Simulation summary

Within WC, LuYO₃ (P3m1) (on the lattice of LaYO3) is found to have a mh* (harmonic average over directions) of 0.898 m_0. CdZnSeTe (Pm) was studied in Stillinger-Weber (force field), where its energy per atom referenced to the Pmm2 atomic arrangement equals 6.980 meV atom⁻¹. Te2V2O9 (Fdd2) (-1% biaxial strain in the (001) plane) was studied in PET-MAD-S 1.6 (machine-learned potential), where its average volume per atom equals 13 Å^3/atom. Experimentally, unstrained Te2V2O9 (Fdd2) has a volume of 13.21 Å³/atom (diffraction). Within MACE-MPA-0 (machine-learned potential), SrPdO₂ (P4/mmm) is found to have a bulk modulus B0 of 96 GPa. A sheet of InGaSSe (+4.8% uniaxial strain in its plane, at right angles to a shortest lattice vector, other dimensions held) was studied in DFT-PBE, where its mean nearest-neighbour distance equals 2.542 angstrom, its z_max − z_min of the atomic positions equals 4.956 angstrom, its shortest S–X distance (X in the first shell) equals 2.445 angstrom and its longest S–X distance (X = first-shell neighbor) equals 2.509 angstrom. Within DFT-r2SCAN, KLaSn₂O₆ (P4/mmm) (at 2.5 GPa) is found to have an average volume per atom of 13 Å^3/atom. Within PET-MAD-S 1.6 (machine-learned potential), AgInCuSn (Pm) is found to have a heat of formation of 0.1 eV/atom. Ge₃Si₃N₈ (Pm) (-1.5% uniaxial strain along [100]) was studied in HSE06@PBE, where its theoretical bandgap energy equals 4.6 eV. InGaAsSb (Pmm2) (+2.4% uniaxial strain along [100]) was studied in DFT-PBE, where its average volume per atom equals 30 Å^3/atom. Within DFT-PBE, Mg₃MnTe₄ (P4̄m2) (+2.25% biaxial strain in the (001) plane) is found to have a largest local magnetic moment (spin contribution) of 4.185 Bohr magnetons, an elastic strain energy of 3.528 meV atom⁻¹ and a ⟨σ∥⟩ (tension positive) of 0.744 GPa. Within DFT-PBEsol, Sr3HfTiO7 (I4mm) (+1% biaxial strain in the (110) plane) is found to have a me* of 0.65 m_0. Within DFT (LDA), Th2Cu (I4/mcm) is found to have a DOS near EF (about ±0.2 eV) of 1.170 states/eV per atom. Within PET-OMat-S+D3(BJ) (machine-learned potential), WSSe (P6̄m2) is found to have an average volume per atom of 19 Å^3/atom. SiGe₅N₈ (Pm) was studied in DFT-PBEsol, where its me* equals 0.28 m_0. Within rev-vdW-DF2, W₃MoS₄Te₄ (P3m1) (+2% biaxial strain in the (0001) plane, other dimensions held) is found to have a mean nearest-neighbour distance of 2.571 angstrom, a shortest Mo–X distance (X in the first shell) of 2.450 angstrom and a longest Mo–X distance (X = first-shell neighbor) of 2.731 angstrom. NaCl-type titanium monoboride was studied in PW91, where its DOS near EF (about ±0.2 eV) equals 0.609 states/eV per atom and its mean magnitude of the group velocity on the Fermi surface equals 5.727 10⁵ m/s. Within PET-MAD-S 1.6 (machine-learned potential), TaNb₃N₄ (Pmm2) (-0.5% biaxial strain in the (001) plane) is found to have an elastic strain energy of 0.882 meV atom⁻¹ and a ⟨σ∥⟩ (tension positive) of -2.660 GPa. Within DFT (LDA), 2H-WSe2 (P63/mmc) (+1% uniaxial strain along [11-20]) (remark: without LO-TO splitting) is found to have a highest-frequency Γ mode without LO–TO splitting of 309 cm⁻¹. In experiments on unstrained WSe2 (P63/mmc), the highest zone-centre phonon is 310 cm⁻¹ (resonant Raman scattering). In₄GaP₂Sb₃ (R3m) (+1.6% uniaxial strain along [0001]) was studied in PET-OMat-S (machine-learned potential), where its average volume per atom equals 31 Å^3/atom. Within PET-MAD-S 1.6 (machine-learned potential), ZrSn₂N₄ (Pm) is found to have a heat of formation of -0.4 eV/atom. GaAlAs₂ (P3m1) (P3m1 order with 50% unlike pairs) was studied in DFT-PBE, where its theoretical bandgap energy equals 0.6 eV. Sr₂SnS₄ (Ama2) (+2% uniaxial strain along [100]) was studied in DFT-r2SCAN, where its longest S–X distance (X = first-shell neighbor) equals 2.425 angstrom and its average lateral strain equals -0.626 %. Within DFT-PBE, high quartz (silicon(IV) oxide) (-0.8% biaxial strain in the (11-20) plane) is found to have a perpendicular strain ε⊥ along the (112̄0) normal of 0.813 %. ScAlN₂ (Cm) (-0.5% biaxial strain in the (010) plane) was studied in DFT-PBE, where its mh* (harmonic average over directions) equals 3.069 m_0, its elastic strain energy equals 0.536 meV atom⁻¹ and its ⟨σ∥⟩ (tension positive) equals -1.252 GPa.